Calculated properties

[r2SCAN] cubic perovskite barium titanium oxide: bulk modulus = 181 GPa [lab value: bulk modulus = 200 GPa (cubic perovskite)]
[r2SCAN+rVV10] Ba3Zn2Sb4 (C2/m): electrons per atom (filled shells, Ba 5p) = 6.0, band centre from the Fermi level (filled shells, Ba 5p) = -13.77 eV, electrons per atom (filled shells, Zn 3d) = 10, band centre from the Fermi level (filled shells, Zn 3d) = -7.34 eV, electrons per atom (filled shells, Sb 5s) = 1.8, band centre from the Fermi level (filled shells, Sb 5s) = -9.03 eV
[r2SCAN+U] Bi2NpO6 (Pnnm): electrons per atom (filled shells, Bi 6s) = 1.8, band centre from the valence band top (filled shells, Bi 6s) = -7.99 eV, electrons per atom (filled shells, Bi 6p) = 1.3, band centre from the valence band top (filled shells, Bi 6p) = -3.51 eV, electrons per atom (filled shells, Np 6d) = 1.7, band centre from the valence band top (filled shells, Np 6d) = -3.66 eV
[r2SCAN+U] Zn2FeAl3O8 (R-3m): shear modulus = 101 GPa, Young's modulus = 259 GPa, Poisson ratio = 0.29, density = 4.81 g/cm³, hydrostatic bulk modulus = 203 GPa, universal anisotropy index = 0.66
[r2SCAN+rVV10] K2Tl2Se2S (C2/m): distance to the next valence band = 1.03 eV
[r2SCAN] TaNbB3 (Cmcm): bulk modulus = 300 GPa
[r2SCAN] YbPt3Ga2 (P6/mmm): width of hyperbolic range = 0.00 eV, mean interband ε2 from 800 to 2500 nm = 47
[r2SCAN] Ti2RhPt6 (C2/m): mean Bader basin volume (Ti) = 8.8 Å³, mean Bader basin volume (Rh) = 14.7 Å³, mean Bader basin volume (Pt) = 17.1 Å³
[r2SCAN+rVV10] C12H16Cl3N8Rh (P-1): nearest neighbours (N–H) = 1.02 Å, nearest neighbours (C–H) = 1.07 Å, nearest neighbours (C–N) = 1.34 Å, nearest neighbours (Rh–N) = 2.04 Å, nearest neighbours (H–Cl) = 2.11 Å, nearest neighbours (Rh–Cl) = 2.34 Å
[r2SCAN] Hg2Zn2O2(SO4)2·H2O (Pbcm): volume = 11.8 Å³ per atom [lab value: volume = 11.77 Å³/atom (diffraction)]
[r2SCAN] VMoPt2 (P4/mmm): sizes of spin moments (with spin-orbit coupling, V) = 1.10 μB, sizes of spin moments (with spin-orbit coupling, Mo) = 0.59 μB, net spin moment (with spin-orbit coupling) = 0.43 μB per formula unit
[r2SCAN] SmPtF7 (P2_1/c): shear modulus = 29.9 GPa, Young's modulus = 75.4 GPa, Poisson ratio = 0.26, density = 6.04 g/cm³, hydrostatic bulk modulus = 49.6 GPa, universal anisotropy index = 2.9